First-principles data

C18H14N2O2S2 (P21/c) by r2SCAN+rVV10 => mean atomic volume 10 Å3/atom [experiment: volume 10.31 Å³/atom (296 K, diffraction)]
NbMoB3 (Cmcm) by r2SCAN => ratio of absorption cross-section to particle volume for a small sphere suspended in water at wavelengths of 400 to 700 nm 16 μm²/μm³, ratio of absorption cross-section to particle volume for a small sphere suspended in water at wavelengths of 700 to 1350 nm 3.0 μm²/μm³